First-principles data

## tetragonal Te<sub>2</sub>MoO<sub>9</sub> [P4/mmm, no. 123], under an applied pressure of 5 GPa
DFT (PBE) results
mean atomic volume: 13.6 A^3/atom

## orthorhombic HfGeO<sub>4</sub> [Cmmm, no. 65], -3% isotropic strain within the (001) plane
SevenNet-l3i5 (machine-learned potential) results
mean atomic volume: 10.8 A^3/atom
lab value: unstrained HfGeO4 (I41/a): volume 10.34 Å³/atom (diffraction)

## orthorhombic Pt<sub>3</sub>Ni<sub>3</sub>Si<sub>2</sub> [Pmmm, no. 47]
PET-OMat-S (machine-learned potential) results
mean atomic volume: 12.9 A^3/atom

## Pb6C5Ge [Pmm2]
r2SCAN meta-GGA results
mean atomic volume: 20.6 A^3/atom

## tetragonal Ba<sub>3</sub>Zr<sub>3</sub>In<sub>2</sub>N<sub>2</sub> [P-4m2, no. 115]
DFT (PBEsol) results
mean atomic volume: 24.2 A^3/atom

## hexagonal CdTe
PBEsol+D3 results
mean atomic volume: 33.4 A^3/atom
lab value: CdTe (F-43m): volume 34.01 Å³/atom (diffraction)

## orthorhombic Nb<sub>3</sub>Cr<sub>3</sub>Ga<sub>2</sub> [Pmm2, no. 25]
DFT (PBE) results
mean atomic volume: 15.0 A^3/atom

## SbBAs2 [P-3m1]
DFT-LDA results
mean atomic volume: 18.6 A^3/atom

## tetragonal SrTaO<sub>2</sub>Se [P4/mmm, no. 123]
PET-OMat-S (machine-learned potential) results
mean atomic volume: 17.6 A^3/atom

## tetragonal SiS<sub>2</sub>
r2SCAN meta-GGA results
mean atomic volume: 22.4 A^3/atom
lab value: volume 21.34 Å³/atom (diffraction)

## rhombohedral CdSnP<sub>2</sub> [R3m, no. 160], uniaxial [0001] strain of +0.75%
DFT (PBEsol) results
mean atomic volume: 25.4 A^3/atom

## orthorhombic HfZrVN<sub>3</sub> [Imm2, no. 44], -2% isotropic strain within the (001) plane
SevenNet-l3i5 (machine-learned potential) results
mean atomic volume: 10.8 A^3/atom

## Ti3Mo3Al2C4 [P3m1], at 5 GPa
DFT (PBEsol) results
mean atomic volume: 11.9 A^3/atom

## Cr3Si-type Nb<sub>3</sub>Pt, -1.5% isotropic strain within the (111) plane
PET-OMAD-S (machine-learned potential) results
mean atomic volume: 16.7 A^3/atom
lab value: unstrained Nb3Pt (Pm-3n): volume 16.96 Å³/atom (diffraction)

## villiaumite (NaF)
DFT (PBEsol) results
mean atomic volume: 12.5 A^3/atom
lab value: volume 12.44 Å³/atom (303 K, diffraction)

## monoclinic SbS<sub>2</sub> [C2/c, no. 15]
DFT (PBEsol) results
mean atomic volume: 23.2 A^3/atom